Computed values

Within AM05, Sr<sub>2</sub>CuN<sub>2</sub>O<sub>8</sub> (space group C2/m) is found to have a magnetic moment per atom of 0.00 μB/atom.

PtNi<sub>2</sub> (space group P-3m1) was studied in r²SCAN, where its magnetic moment per atom equals 0.58 μB/atom.

Within TASK, Mn4VFeSn2N2 (space group I4/mmm) (on the lattice of Mn4VFeGe2N2) (remark: doubtful) is found to have a magnetic moment per atom of 1.22 μB/atom.

Within r²SCAN, GdPd<sub>2</sub>Si<sub>2</sub> (space group I4/mmm) (under uniaxial strain of -3% in the [001] direction) is found to have a magnetic moment per atom of 1.43 μB/atom.

Within PBEsol, Co2AgCu (space group R-3m) (spins parallel) is found to have a magnetic moment per atom of 0.81 μB/atom.

Within HSE06+D3(BJ), PtNO<sub>2</sub>F<sub>6</sub> (space group Cmmm) (under uniaxial strain of +1.6% in the [010] direction) is found to have a magnetic moment per atom of 0.10 μB/atom.

Mn<sub>2</sub>Fe<sub>5</sub>Pt<sub>3</sub> (space group P2/m) was studied in PBEsol (remark: doubtful), where its magnetic moment per atom equals 0.86 μB/atom.

Ca3Fe2O5Br2 (space group I4/mmm) was studied in LDA, where its magnetic moment per atom equals 0.60 μB/atom.

Co2Cu3In5 (space group P3m1) (at 16 GPa) was studied in r²SCAN, where its magnetic moment per atom equals 0.23 μB/atom.

CuBi<sub>2</sub>PtO<sub>6</sub> (space group R3) was studied in r²SCAN, where its magnetic moment per atom equals 0.10 μB/atom.

MnAu<sub>8</sub>Cu<sub>2</sub> (space group C2/m) (+1.5% (100) biaxial strain, out-of-plane dimension fixed) was studied in HSE06, where its magnetic moment per atom equals 0.41 μB/atom.

Within TM, TaFePt<sub>2</sub> (space group I4/mmm) (↑↑↓ spin order) is found to have a magnetic moment per atom of 0.19 μB/atom.

Within LDA, Rb<sub>2</sub>CuCrCl<sub>6</sub> (space group P-3m1) (120° spiral magnetic order) is found to have a magnetic moment per atom of 0.00 μB/atom.

Fe<sub>2</sub>CoAlC (space group P4/mmm) (at 3 GPa) was studied in PBEsol, where its magnetic moment per atom equals 0.34 μB/atom.

Within HSE06, Gd<sub>2</sub>CuO<sub>4</sub> (gadolinium copper oxide) (space group I4/mmm) (at 2 GPa) (remark: doubtful: a missing or small moment may come from starting with too little spin, or none) is found to have a magnetic moment per atom of 1.99 μB/atom.

Rb<sub>2</sub>MnBr<sub>4</sub> (space group Fmmm) (under uniaxial strain of +1% in the [001] direction) was studied in optPBE-vdW, where its magnetic moment per atom equals 0.00 μB/atom.

RhCo<sub>7</sub> (space group P-6m2) was studied in BEEF-vdW, where its magnetic moment per atom equals 1.54 μB/atom.

MnPt<sub>3</sub>O<sub>6</sub> (space group Cmmm) was studied in PBEsol (remark: not the ground state), where its magnetic moment per atom equals 0.48 μB/atom.

Within HSE06+D3(BJ), VMo3S7Se (space group P3m1) (on the lattice of TaMo3S7Se) is found to have a magnetic moment per atom of 0.08 μB/atom.

Mo<sub>2</sub>Ru<sub>7</sub>Co<sub>3</sub> (space group Pm) was studied in HSE06, where its magnetic moment per atom equals 0.48 μB/atom.

Within BEEF-vdW, Fe<sub>3</sub>Co (space group P2/m) is found to have a magnetic moment per atom of 2.35 μB/atom. In the lab, Fe3Co (phase not stated) shows a saturation moment per atom of 2.5 μB (approximate peak value of Fe-Co alloys near this composition).

NiVO<sub>4</sub> (space group Imma) was studied in HSE06, where its magnetic moment per atom equals 0.17 μB/atom.

Hf<sub>2</sub>ZrVN<sub>4</sub> (space group Pmmm) was studied in PBEsol (remark: doubtful: the run may have ended in a false, metastable or unconverged electronic or spin state), where its magnetic moment per atom equals 0.00 μB/atom.

HfCoPdIn (space group P4<sub>2</sub>/mmc) was studied in PBEsol (remark: doubtful), where its magnetic moment per atom equals 0.17 μB/atom.

Within PBEsol, CuCo<sub>4</sub>NiGa<sub>2</sub> (space group R-3m) is found to have a magnetic moment per atom of 0.42 μB/atom.

Ni<sub>4</sub>P<sub>2</sub>O<sub>9</sub> (space group Pnma) was studied in HSE06, where its magnetic moment per atom equals 0.53 μB/atom.

Hf<sub>3</sub>Zr<sub>2</sub>CrN<sub>6</sub> (space group P2/m) (under uniaxial strain of +1% in the [100] direction) was studied in PBEsol, where its magnetic moment per atom equals 0.00 μB/atom.

Within HSE06, Pt<sub>3</sub>PdNi<sub>4</sub> (space group Pmm2) is found to have a magnetic moment per atom of 0.67 μB/atom.

Within LDA, MnFeCoNi (space group I-4m2) is found to have a magnetic moment per atom of 0.92 μB/atom. Measurements on MnFeCoNi (fcc, Fm-3m) find a saturation moment per atom of 0.19 μB (as-cast, not at 0 K).

Within r2SCANh, ilmenite NiTiO3 (space group R-3) (+2% uniaxial strain along [0001]) is found to have a magnetic moment per atom of 0.40 μB/atom. Experimentally, unstrained NiTiO3 (R-3) has a saturation moment per atom of 0.446 μB (in a saturating field, 1.5 K, pulsed-field magnetisation).

MoCo<sub>5</sub>Si<sub>4</sub> (space group P4/mmm) (fixed MoRu<sub>5</sub>Si<sub>4</sub> cell) was studied in PBEsol+SOC, where its magnetic moment per atom equals 0.37 μB/atom.

Within MS0, Ni<sub>3</sub>Co<sub>4</sub>Al (space group P4/mmm) is found to have a magnetic moment per atom of 1.06 μB/atom.